Computed values

r2SCAN run on orthorhombic Au4InSb3 (Cmmm) finished: calculated band gap E_g = 0.00 eV
GFN1-xTB (tight binding) run on trigonal B4P3As (P3m1), +3.6% shear strain between [11-20] and [1-100] finished: calculated band gap E_g = 2.09 eV
PBEsol run on hexagonal Pt5Au (P-62m) finished: calculated band gap E_g = 0.00 eV
HSEsol run on trigonal Cd7BeS6Se2 (P3m1) finished: calculated band gap E_g = 1.53 eV
PBEsol+D3(BJ) run on monoclinic C10H6O6 (C2/c), at 1.5 GPa finished: calculated band gap E_g = 2.25 eV
HSE12s run on orthorhombic C2N2S3 (Pnma), at 8 GPa finished: calculated band gap E_g = 3.24 eV
HSE06 run on tetragonal UAu2Si2 (I4/mmm) finished: calculated band gap E_g = 0.00 eV [experiment: band gap 0 eV (a metal, no gap)]
HSE06 run on cubic Ta7Ni (Im-3m), +2.25% biaxial strain in the (110) plane finished: calculated band gap E_g = 0.00 eV
WC run on double perovskite Sr2TiMoO6 (Fm-3m) finished: calculated band gap E_g = 0.00 eV
PBEsol run on rhombohedral Mo3Si4C7 (R3m), at 7.5 GPa finished: calculated band gap E_g = 0.00 eV
GFN1-xTB (tight binding) run on orthorhombic ordered Sn0.1Ge0.1Si0.8 (Imm2), +2% uniaxial strain along [001] finished: calculated band gap E_g = 0.21 eV
HSE12s run on Pb3O4 (Pbam) finished: calculated band gap E_g = 2.06 eV [experiment: Pb3O4 (red lead, P42/mbc): band gap 2.25 eV]
OFR2 run on MgCo2O4 (Fd-3m) finished: calculated band gap E_g = 1.22 eV
HSEsol run on orthorhombic YIrGe2 (Cmcm), at 3 GPa finished: calculated band gap E_g = 0.00 eV
HSE06 run on monoclinic ordered Rb0.4Na0.6Br (C2/m), +1% uniaxial strain along [001] finished: calculated band gap E_g = 5.19 eV
HSE06 run on cubic germanium telluride finished: calculated band gap E_g = 0.48 eV [experiment: GeTe (R3m): optical gap 0.5 eV]